{"compound": "ordered Mg0.25Hg0.75S0.5Te0.5", "space_group": "Amm2", "system": "in the unit cell of CdHg3S2Te2", "method": "HSE06", "computed direct band gap [eV]": 0.493}
{"compound": "Ti2As", "space_group": "P4/nmm", "method": "MACE-MPA-0 (machine-learned potential)", "frequency of the lowest Γ-point optical mode (negative values denote imaginary frequencies) [cm-1]": 121.7}
{"compound": "Ga4BP5", "space_group": "I-4m2", "method": "GFN1-xTB (tight binding)", "volume [Å³/atom]": 20.3}
{"compound": "Sb3AsS2Se4", "space_group": "Cm", "method": "LDA", "computed E_gap [eV]": 0.27}
{"compound": "Hf2ZnGa5", "space_group": "Cmmm", "method": "MS1", "ΔHf [eV atom⁻¹]": -0.38}
{"compound": "ScHfIr2", "space_group": "Fm-3m", "method": "AM05+SOC", "D(E) averaged from about 0.2 eV below to about 0.2 eV above EF [states/eV per atom]": 0.761, "Fermi velocity averaged over the Fermi surface [10⁵ m/s]": 4.600}
{"compound": "ordered In0.75Ga0.25P0.5As0.5", "space_group": "Amm2", "method": "r2SCAN", "remark": "without LO-TO splitting", "top zone-centre optical mode [cm-1]": 328}
{"compound": "RbSrIrH6", "space_group": "F-43m", "method": "PBEsol", "shear modulus (VRH average) [GPa]": 15.50, "VRH Young's modulus [GPa]": 40.55, "single-crystal elastic constant C11 [GPa]": 60.73, "single-crystal elastic constant C12 [GPa]": 22.54, "single-crystal elastic constant C44 [GPa]": 13.47}
{"compound": "ordered ZnSi0.5Ge0.5P0.5As1.5", "space_group": "P1", "method": "HSE06", "computed direct band gap [eV]": 1.819}
{"compound": "lead diselenide", "space_group": "Pnnm", "method": "SG4", "volume [Å³/atom]": 30.8}
{"compound": "Al3B2As5", "space_group": "R3m", "system": "-2.4% isotropic strain within the (10-10) plane", "method": "HSE06", "computed direct band gap [eV]": 1.036, "strain energy [meV per atom]": 15.01, "average in-plane stress (tensile positive) [GPa]": -5.388}
{"compound": "Ba4SrAu2O8", "space_group": "I4/mmm", "method": "PBEsol", "bulk modulus [GPa]": 89}
{"compound": "Pb3Cd2S2Se3", "space_group": "R3m", "method": "r2SCAN", "remark": "doubtful", "avg. NN distance rNN [angstrom]": 2.892, "cell parameter along the c axis [angstrom]": 51.07}
{"compound": "VRuNi2", "space_group": "P4/mmm", "method": "r2SCAN", "crystal density [g cm⁻³]": 9.534, "avg. NN distance rNN [angstrom]": 2.500, "unit-cell parameter a [angstrom]": 3.535, "cell parameter along the c axis [angstrom]": 3.754, "mean Ni-site bond distance (CN = 12) [angstrom]": 2.552}
{"compound": "MgTiPd2", "space_group": "Fm-3m", "system": "in the unit cell of MgHfPd2", "method": "HSE06", "frequency of the lowest Γ-point optical mode (negative values denote imaginary frequencies) [cm-1]": 68.68}
{"compound": "3R beta-CuCNS", "space_group": "R3m", "system": "uniaxial [11-20] strain of -1%", "method": "optPBE-vdW", "strain energy [meV per atom]": 0.214, "uniaxial stress (tension positive) [GPa]": -0.319}
{"compound": "NiCuIn4", "space_group": "P4/mmm", "system": "at a pressure of 1.5 GPa", "method": "r2SCAN", "unit-cell parameter a [angstrom]": 4.364, "cell parameter along the c axis [angstrom]": 6.212, "crystal density [g cm⁻³]": 8.160, "avg. NN distance rNN [angstrom]": 2.664, "shortest bond length from Cu to its first coordination sphere [angstrom]": 2.701, "first-shell Cu bond distance (max.) [angstrom]": 2.701}
{"compound": "B19 TiPt", "space_group": "Pmma", "method": "BEEF-vdW", "remark": "without LO-TO splitting", "top zone-centre optical mode [cm-1]": 242}
{"compound": "Na2Be2AsP", "space_group": "C2/m", "method": "HSE06", "ΔHf [eV atom⁻¹]": -0.51}
{"compound": "ordered Ba0.25Sr0.75O", "space_group": "Pm-3m", "system": "at a pressure of 8 GPa", "method": "PBEsol", "remark": "without LO-TO splitting", "top zone-centre optical mode [cm-1]": 322}
{"compound": "Ba3Sc2Cu2O5S2", "space_group": "I4/mmm", "method": "r2SCAN", "volume [Å³/atom]": 16.7}
{"compound": "Ta4Ru3Al", "space_group": "P4/mmm", "method": "PBEsol", "unit-cell parameter a [angstrom]": 2.988, "cell parameter along the c axis [angstrom]": 14.20, "crystal density [g cm⁻³]": 13.80, "avg. NN distance rNN [angstrom]": 2.724}
{"compound": "ordered Cu2ZnSiSe2.5S1.5", "space_group": "P1", "method": "AM05", "remark": "doubtful: it includes the strain energy of another functional's geometry", "ΔHf [eV atom⁻¹]": -0.43}
{"compound": "barium zinc tungstate", "space_group": "Fm-3m", "experiment": "a = 8.118 Å (powder XRD)", "method": "HSE06", "unit-cell parameter a [angstrom]": 8.120, "crystal density [g cm⁻³]": 7.689, "avg. NN distance rNN [angstrom]": 2.131, "shortest bond length from O to its first coordination sphere [angstrom]": 1.918, "first-shell O bond distance (max.) [angstrom]": 2.142}